Calculated properties

With r2SCAN, we obtain for Zn2Y2Cu2As3P (space group Cm) (+1% biaxial strain in the (001) plane) a wavenumber of the lowest-lying optical phonon at the Brillouin zone centre (negative if imaginary) of 65.08 cm^-1.
With PBEsol, we obtain for Rb3Na2I5 (space group #71) (remark: without LO-TO splitting) a highest-frequency Γ mode without LO–TO splitting of 166 cm^-1.
With HISS, we obtain for YSBr (space group #59) a calculated lowest direct band-gap energy E_dir of 4.355 eV.
Calculations on FrK2F3 (space group P-3m1) (+1.2% uniaxial strain along [0001]) with r2SCAN yield an εs of 7.2.
Calculations on ZnV2O6 (space group Amm2) with B3LYP yield a calculated band gap of 3.64 eV. As measured, ZnV2O6 (C2/m) has a band gap of 2.09 eV (powder, diffuse reflectance).
Calculations on Sr3LaY3O9 (space group #146) with PBEsol yield an atomic volume of 16.4 Å³/atom.
Calculations on gallium(III) sulfide (space group #8) with HSE06 yield a formation enthalpy of -0.79 eV atom⁻¹. In the lab, Ga2S3 (Cc) shows a formation enthalpy of -122.8 kcal/mol, or -1.065 eV/atom (298 K).
Calculations on boron triiodide (space group #176) (at 8 GPa) with rVV10 yield a wavenumber of the lowest-lying optical phonon at the Brillouin zone centre (negative if imaginary) of 54.58 cm^-1.
Calculations on NaInSe2 (space group #187) with LDA yield a formation enthalpy of -0.52 eV atom⁻¹.
With PBEsol, we obtain for TiMoSi4C6 (space group #25) an electronic density of states near the Fermi level (within about 0.4 eV) of 0.234 states/eV per atom, an arithmetic mean of the Voigt and Reuss shear moduli of 82.28 GPa, a Hill Young's modulus EH of 218.7 GPa, a Hill-averaged Poisson ratio of 0.329, a polycrystalline longitudinal elastic wave velocity vl of 8.901 km s⁻¹ and a shear sound speed (polycrystalline) of 4.491 km s⁻¹.
With WC, we obtain for LaPdSn (space group P-62m) (+4.5% uniaxial strain along [11-20], other dimensions held) an electronic density of states near the Fermi level (within about 0.2 eV) of 0.317 states/eV per atom.
With TM, we obtain for Y6AlGaN2 (space group #225) (+2.25% shear strain between [110] and [001]) an electronic density of states near the Fermi level (within about 0.2 eV) of 0.397 states/eV per atom, a total energy per atom referenced to zero strain of 2.221 meV/atom and a shear stress τ of 1.478 GPa.